Computed values

[r2SCANh] radium palladium oxide (RaPdO2) (Cmcm), neutral O vacancy (V_O), calculated in a cell of 32 atoms (remark: doubtful): calculated widest gap near the Fermi level = 1.103 eV
[DFT (LDA)] rhombohedral perovskite LaAlO3, Br-for-O substitution (Br_O), 1-in-24 replacement: calculated widest gap near the Fermi level = 2.504 eV, calculated gap between filled and empty levels = 0.000 eV [experiment: undoped LaAlO3 (R-3c): band gap 5.6 eV (single crystal, optical measurement)]
[DFT (r2SCAN)] Ir6CoGa5 intermetallic (Immm): calculated band gap = 0.00 eV
[DFT (r2SCAN)] PdPt3P2Te6 (C2/m): volume = 23.6 Å³/atom